DFT results

orthorhombic B3Si (Imma, No. 74), substitutional Sn on the Si site (SnSi) (site 2 of 2), 1 of 8 replaced; LDA; calculated largest energy gap near the Fermi level 1.077 eV; calculated HOMO-LUMO gap 1.077 eV [expt.: undoped B3Si (Imma): band gap 2.0 eV (diffuse reflectance)]
Hf2WTiO8 (Pm), N substituting for O (site 6 of 8), 1 in 16; r²SCAN; maximum spin magnetic moment on a single atom 0.608 μB